Computed values

Crystal & Space group & System & Theory & Remark & Result & observed \\
\hline
ordered CaTe$_{0.75}$Se$_{0.25}$ & Pm-3m & - & PBE0@PBE & - & theoretical band gap 3.13 eV & - \\
Mg$_{2}$ZnO$_{3}$ & P-3m1 & (0001) in-plane biaxial strain of +0.75% & DFT-PBEsol & - & energy relative to the unstrained cell 1.082 meV/atom; mean in-plane stress, positive in tension 2.706 GPa & - \\
ReWS2Se2 & P-6m2 & +1% uniaxial strain along [1-100] & DFT (LDA) & - & density of states at the Fermi level 0.410 states/eV per atom & - \\
Fe$_{3}$RuPtNi & P4mm & - & SevenNet-l3i5 (machine-learned potential) & not the ground state & formation energy -0.06 eV per atom & - \\
Co$_{3}$Ge$_{2}$ & P-6m2 & - & DFT-PBE & - & theoretical band gap 0.00 eV & - \\
Sr$_{2}$ZnN$_{2}$ & I4/mmm & (001) in-plane biaxial strain of +2% & optB88-vdW & without LO-TO splitting & highest zone-center phonon 648 cm⁻¹ & - \\
HfZrC2 & P4/mmm & - & PET-MAD-S 1.6 (machine-learned potential) & - & elastic constant C44 153.7 GPa; Poisson's ratio (Hill average) 0.185; longitudinal speed of sound in a polycrystal 6.723 km/s; transverse speed of sound in a polycrystal 4.180 km/s; elastic Debye temperature 585.9 K & - \\
GeSi$_{2}$N$_{4}$ & Imma & (001) in-plane biaxial strain of +1.6% & DFT-PBEsol & - & volume 9.0 Å³ per atom & - \\
BaIn$_{2}$Te$_{4}$ & - & nanosheet, cell parameters taken from BaBi$_{2}$Te$_{4}$ & DFT-r2SCAN & - & electron effective mass 0.33 electron masses & - \\
pyrite-type RuS2 & Pa-3 & - & DFT-PBEsol & without LO-TO splitting & highest zone-center phonon 439 cm⁻¹ & - \\
YScSi$_{2}$O$_{7}$ & C2 & -1% uniaxial strain parallel to [100] & DFT-PBEsol & - & lowest optical phonon at the zone centre (negative if imaginary) 129.5 cm⁻¹; mean electronic relative permittivity 3.454; long-wavelength refractive index (mean over directions) 1.859 & - \\
CuPt-ordered Ga$_{0.5}$Al$_{0.5}$As & - & under uniaxial strain of -2.25% in the [0001] direction, other dimensions fixed & r²SCAN+rVV10 & - & theoretical band gap 1.31 eV & - \\
ordered In$_{0.75}$Ga$_{0.25}$P$_{0.25}$Sb$_{0.75}$ & Pmm2 & (001) in-plane biaxial strain of +1.5% & DFT-PBEsol & - & volume 31.1 Å³ per atom & - \\
3R-MoSe2 & R3m & +1% biaxial strain in the (0001) plane & PBE+D3(BJ) & - & lattice constant a 3.317 Å; lattice constant c 18.87 Å; density 7.038 g/cm³; mean distance to the nearest neighbour 2.534 Å; shortest distance from Mo to its first shell of neighbours 2.534 Å; longest distance from Mo to its first shell of neighbours 2.535 Å & unstrained MoSe2 (3-layer polytype, R3m): a = 3.292, c = 19.392 Å (powder); unstrained MoSe2 (P63/mmc): density 6.9 g/cm³ \\
NaCl-type ScSe & - & - & r²SCAN+SOC & - & density of states within about 0.2 eV of the Fermi level 0.602 states/eV per atom; mean Fermi velocity 6.602 10⁵ m/s & - \\
Ca4FeVO8 & Cmmm & - & PBE+U & - & volume 12.4 Å³ per atom & - \\
Ti$_{3}$CoPd$_{2}$Ge$_{3}$ & Amm2 & +2% uniaxial strain parallel to [001] & DFT-PBE & - & lattice constant a 3.690 Å; lattice constant b 11.43 Å; lattice constant c 6.509 Å; density 7.659 g/cm³; mean distance to the nearest neighbour 2.503 Å; shortest distance from Ti to its first shell of neighbours 2.636 Å & - \\
Eu$_{3}$AlSb$_{3}$ & Cmce & - & PBE+U & - & largest spin moment on one atom 6.740 μB & - \\
HfTi2Nb3N6 & C2/m & - & SevenNet-0 (machine-learned potential) & - & shear modulus (Hill average) 89.94 GPa; Young's modulus (Hill average) 242.6 GPa & - \\
KBiSn$_{2}$O$_{6}$ & Fm-3m & - & HSEsol & - & theoretical smallest direct gap 2.446 eV & - \\
ordered ZnSe$_{0.2}$Te$_{0.8}$ & Imm2 & - & HSE06@PBE & - & theoretical band gap 1.88 eV & - \\
Ge$_{3}$C & P3m1 & - & GFN1-xTB (tight binding) & - & volume 18.4 Å³ per atom & - \\
In2Ga6Te3Se5 & P3m1 & - & HSE06@PBE & - & theoretical band gap 1.06 eV & - \\
hexagonal close-packed La & - & biaxially strained by +1.6% in the (0001) plane, cell otherwise fixed & revPBE+D3(BJ) & - & density of states within about 0.2 eV of the Fermi level 1.829 states/eV per atom; mean Fermi velocity 3.697 10⁵ m/s; energy relative to the unstrained cell 4.136 meV/atom; mean in-plane stress, positive in tension 0.959 GPa & - \\